{"compound": "Co", "system": "(111) slab, thickness ≈ 10 Å, Pt substituted for the outermost Co", "method": "vdW-DF", "magnetic moment [μB/atom]": 1.08}
{"compound": "ordered PbSi1.5Ge0.5", "space_group": "P-6m2, No. 187", "method": "PET-OMat-S (machine-learned potential)", "mean atomic volume [A^3/atom]": 27.8}
{"compound": "MgCo2", "space_group": "P6_3/mmc, No. 194", "system": "nickel incorporated on the cobalt sublattice (site 2 of 2), sublattice concentration 1/24", "method": "MACE-MPA-0 (machine-learned potential)", "ΔE_sub [eV]": -0.23}
{"compound": "ferroelectric LiNbO3(11-20) surface", "space_group": "R3c, No. 161", "system": "5.1-Å-thick slab", "method": "HSE06@PBE", "calculated direct band gap [eV]": 5.498, "measured": "bulk LiNbO3 (R3c): smallest direct gap 4.12 eV (optical absorption)"}